Calculated properties

rhombohedral perovskite caesium germanium bromide, r2SCAN+rVV10 optimized structure / G0W0@HSE06 / calculated minimum vertical gap between the valence and conduction bands: 2.36 eV
CoBr2 (cobalt dibromide) in P-3m1 / BLYP (remark: it relaxed far from the starting structure) / calculated minimum vertical gap between the valence and conduction bands: 0.50 eV; vs experiment: CoBr2 (P-3m1): band gap 3.0 eV (film, 1 layer, scanning tunnelling spectroscopy)
RbBiGeS4 in P2_1/c, r2SCAN+rVV10 optimized structure / HLE17 / calculated minimum vertical gap between the valence and conduction bands: 2.40 eV
cubic BZO, single point on the r2SCAN geometry / G0W0@PBE / calculated minimum vertical gap between the valence and conduction bands: 5.30 eV; vs experiment: smallest direct gap 5.3 eV (cubic perovskite, Gamma-Gamma)
Tl2TeI6 in P21/c, on the r2SCAN+rVV10 structure / DD-r2SCANH with spin-orbit coupling / calculated minimum vertical gap between the valence and conduction bands: 2.18 eV; vs experiment: optical gap 1.47 eV (optical)
Cs3Nb2AsSe11 in Cc, on the r2SCAN+rVV10 structure / B3LYP / calculated minimum vertical gap between the valence and conduction bands: 2.45 eV
Ba2BiInSe5 in Cmc2_1, r2SCAN+rVV10 optimized structure / G0W0@r2SCAN / calculated minimum vertical gap between the valence and conduction bands: 2.37 eV
epsilon-FeSi in P213 / HSEsol / calculated minimum vertical gap between the valence and conduction bands: 0.38 eV; vs experiment: smallest direct gap 0.07 eV (cubic FeSi (B20), single crystal, 7 K, spectroscopic ellipsometry)